At the HSE06 level, zinc-blende ZnSe(110) surface (d_slab = 6.1 Å) shows an electron affinity of 3.4 eV. When the (110) surface of ZnSe (F-43m) is measured, the electron affinity is 4.12 eV ((110) face, photoemission ionisation energy minus band gap).
According to PBE, IrSn4(110) surface [Ccce, no. 68] (d_slab = 5.6 Å) has a surface energy per unit area of 0.5 J m⁻².